- perovskite YTiO3: r2SCAN+rVV10 net moment 0.20 μB/atom; vs lab value: saturation moment per atom = 0.16 μB (orthorhombic GdFeO3-type perovskite, single crystal, magnetometry)
- tetragonal Mn2B: r2SCAN+D4 net moment 0.02 μB/atom
- B2 RuGa: vdW-DF2 net moment 0.00 μB/atom
- η-Ti4Ni2O: AM05 net moment 0.00 μB/atom